Computed values

At the r²SCAN level, rhombohedral RbRhSe2 (R-3m) (with the lattice vectors of CsRhSe2) shows a calculated band-gap energy of 0.98 eV.
At the r²SCAN level, rhombohedral CrI6Na2Sn (R3) shows a calculated band-gap energy of 0.00 eV.
According to vdW-DF-cx, trigonal MoN4TiZr2 (P3m1) has a calculated band-gap energy of 0.00 eV.
According to r²SCAN, rhombohedral InO4ScZn (R3m) (with the lattice vectors of InGaZnO4) has a calculated band-gap energy of 2.56 eV.
At the AM05 level, tetragonal B2Ru2Zn (P4/mbm) shows a calculated band-gap energy of 0.00 eV.
At the PBEsol level, hexagonal C2SbSc4Sn (P-6m2) shows a calculated band-gap energy of 0.00 eV.
At the CAM-B3LYP level, cubic AlCl6LiRb2 (Fm-3m) shows a calculated band-gap energy of 8.58 eV.
At the HSE06 level, monoclinic Br4F4Pb3Sn (Cm) (+0.8% [010] uniaxial strain) shows a calculated band-gap energy of 3.32 eV.
At the vdW-DF3-opt1 level, hexagonal BiSbSc2 (P63/mmc) (under an applied pressure of 2 GPa) shows a calculated band-gap energy of 0.00 eV.
According to HSE06, orthorhombic AlAuLaZn2 (Imm2) has a calculated band-gap energy of 0.00 eV.
According to revM06, trigonal GeTe2Zn (P3m1) has a calculated band-gap energy of 2.86 eV.
At the HSE06 level, powellite (calcium molybdate) ((110) plane strained biaxially by +2%) shows a calculated band-gap energy of 4.82 eV. When unstrained CaMoO4 (I41/a) is measured, the band gap is 4.76 eV (single crystal, optical absorption edge).